First-principles data

Within DFT-r2SCAN, LaCoGe2 (Cmcm) is found to have a volume per atom of 19.2 A^3/atom.
tetragonal CsAuI3 perovskite (I4/mmm) (gap: HSE06, wavelength: 589, thickness: 500) was studied in r2SCAN+rVV10, where its calculated Kane parameter E_p for the transition across the lowest direct bandgap equals 3.41 eV.
Sr3Nb4O12 (P4/mmm) was studied in DFT-r2SCAN, where its E_f equals -3.11 eV per atom.
antifluorite Li2Po was studied in r2SCAN+rVV10, where its magnetic moment per atom equals 0.00 Bohr magnetons per atom.
Na4TaO4Cl (C2/m) was studied in DFT-PBE, where its magnetic moment per atom equals 0.00 Bohr magnetons per atom.
Lu2HgS4 (Fd-3m) was studied in DFT-r2SCAN, where its magnetic moment per atom equals 0.00 Bohr magnetons per atom.
Within r2SCAN+U, CaMnRh2O6 (P63/mcm) is found to have a maximum atomic magnetic moment μ_max of 2.72 μ_B, a J_s of 0.00 T and an E(lowest non-FM order) − E(FM) of -1 meV per magnetic atom.
Experimentally, La2NiO4 (K2NiF4 type, I4/mmm) has a band gap of 4.0 eV. Within PBEsol+DMFT on the frontier bands at 600 K, paramagnetic, La2NiO4 (I4/mmm) (kelvin: 600) is found to have a calculated electronic gap of the paramagnetic phase from dynamical mean-field theory applied to the frontier bands of 2.1 eV, a long-lived local moment along one axis from paramagnetic DMFT on the frontier bands of 2 μ_B and an instantaneous on-site magnetic moment along a single axis from dynamical mean-field theory applied to the frontier bands of 1.96 μ_B.
Mn2OsVO6 (P1) was studied in r2SCAN+U, where its maximum atomic magnetic moment μ_max equals 4.03 μ_B, its J_s equals 0.95 T and its E(lowest non-FM order) − E(FM) equals 15 meV per magnetic atom.
Within LAK, Li3AlP2 (P-4m2) is found to have an E_f of -0.81 eV per atom.
Within DFT-PBE, U2Ru3Si (R-3m) is found to have a volume per atom of 16.6 A^3/atom.
ScIrAl (P-62m) was studied in DFT-r2SCAN, where its volume per atom equals 17.1 A^3/atom.
Ge (R-3m) was studied in DFT-r2SCAN, where its E_f equals 0.07 eV per atom.
Within r2SCAN+rVV10, Rb4BaU3O12 (R-3m) is found to have a magnetic moment per atom of 0.00 Bohr magnetons per atom.
Ca2Cu2ThSe5 (C2/m) was studied in r2SCAN+rVV10, where its E_f equals -1.53 eV per atom.
Measurements on LaCuO2 (R-3m) find a volume of 18.10 Å³/atom (diffraction). 3R-LaCuO2 was studied in r2SCAN+rVV10, where its volume per atom equals 17.9 A^3/atom.
AcMnGe (P4/nmm) was studied in PBEsol with spin-orbit coupling in second variation, where its PBEsol orbital moment on the atom with the largest magnetic moment equals -0.016 μ_B.
LiNi2SbO6 (R3) was studied in r2SCAN+U, where its E_f equals -1.43 eV per atom.
In experiments on KCl (Fm-3m), the volume is 31.15 Å³/atom (diffraction). Within DFT-PBE, rock-salt KCl (Fm-3m) is found to have a volume per atom of 32.5 A^3/atom.
Within diffusion Monte Carlo on cohesion (with LDA's fixed nodes, against r2SCAN), Sr2OI2 (Ibam) is found to have a DMC correction to the cohesive energy of 0.01 eV per atom.
Within DFT-r2SCAN, RaMn2Bi2 (I4/mmm) is found to have a volume per atom of 31.2 A^3/atom.
Within DD-r2SCANH with spin-orbit coupling, ScNb7O12 (R3) is found to have a bandgap difference (lowest direct − fundamental, DD-r2SCANH) of 0.17 eV.
Pb3EuSe4 (Cmmm) was studied in r2SCAN+rVV10, where its E_f equals -1.08 eV per atom.
Within DFT-r2SCAN, Ni2Al2Si (P3m1) is found to have a magnetic moment per atom of 0.00 Bohr magnetons per atom.
Within DFT-r2SCAN, Pt2Al3 (P-3m1) (nonmagnetic calculation) is found to have a volume per atom of 15.9 A^3/atom.
MnSiN2 (P4_12_12) (element: Mn) was studied in r2SCAN+U+V, where its mean r2SCAN linear-response U equals 5.84 eV and its average intersite interaction V with the ligands from r2SCAN linear-response theory equals 0.60 eV.
LiSr2FeN2 (P42/mnm) (compare: mixture) was studied in DFT-PBE, where its PBE band gap equals 0.31 eV.
CdMn3O6 (R-3) was studied in r2SCAN+U, where its calculated energy band gap equals 1.20 eV.
Ba3Ta6Si4O26 (P-62m) was studied in G0W0 from r2SCAN, before the exciton, where its calculated QP gap E_g (G₀W₀, no e–h interaction) equals 5.20 eV.
Measurements on Cu2GeSe3 (Imm2) find a density of 5.57 g/cm³. Within DFT-r2SCAN, Cu2GeSe3 (P1) is found to have a crystallographic density D_x of 5.57 g cm⁻³, an energy relative to the most stable decomposition products of 82 meV/atom, a cohesion energy of 3.43 eV per atom and an electronic density of states at the Fermi level N(E_F) of 0.46 per eV per atom.
Sr2Ni3O6 (R-3c) was studied in r2SCAN+U, where its E_f equals -1.66 eV per atom.
Within DFT-r2SCAN, SrNi3O6 (Cmcm) is found to have a crystallographic density D_x of 4.91 g cm⁻³, an energy relative to the most stable decomposition products of 7 meV/atom and a cohesion energy of 4.79 eV per atom.